chalcopyrite BeGeP2 was studied in HSE, where its calculated band gap equals 1.60 eV. BaB4N5H (P21/c) was studied in r²SCAN, where its volume equals 12.6 Å³ per atom. Within r²SCAN, AlAuPd6 (P4/mmm) is found to have a bulk modulus of 178 GPa. Within r²SCAN, RhS14Ti3V4 (P1) (remark: the magnetic order is undecided) is found to have a net magnetic moment of 0.32 μB per atom. LiMg3N8Zr4 (P-4m2) was studied in r²SCAN, where its volume equals 11.4 Å³ per atom. Within r²SCAN, a neutral Hf vacancy defect in Hf3InPt12 (P4/mmm) is found to have a change of the net moment by a vacancy of 0.00 μB. Within r²SCAN, Cd2GeS4(001) surface (I-4) is found to have a surface energy of 0.51 J/m². La4Ni13 (R-3m) was studied in r2SCAN, with faces that a learned potential relaxed and DFT didn't, where its formation energy of a 5 nm particle, from slabs that a learned potential relaxed and DFT didn't equals -0.040 eV per atom. LiHfSnP3 (P-3m1) was studied in r2SCAN+rVV10, where its net magnetic moment equals 0.00 μB per atom. orthorhombic strontium hafnate (Pnma) (ion: Mn2+, site: Sr) was studied in a hybrid's calculation of manganese's light (HSE06 ΔSCF on r2SCAN+U's structure, scaled to measurement), where its energy of Mn²⁺'s emission equals 2.08 eV. Within r²SCAN, PdPtSi2 (P21/m) is found to have a formation energy of -0.61 eV per atom. LiMgPt2 (Fm-3m) was studied in r²SCAN, where its volume equals 14.1 Å³ per atom. Ca3Se2Te(001) surface (Immm) was studied in r2SCAN+rVV10, where its ionization potential equals 4.68 eV. Within r²SCAN, As2CaMn2(10-12) surface (P-3m1) is found to have a surface energy of 0.98 J/m². C2TaU (P63/mmc) was studied in r²SCAN, where its net magnetic moment equals 0.00 μB per atom. Ni2Pt(001) surface (P2/m) (slab: large) was studied in r²SCAN, where its adsorption energy of O by r2SCAN equals 1.06 eV.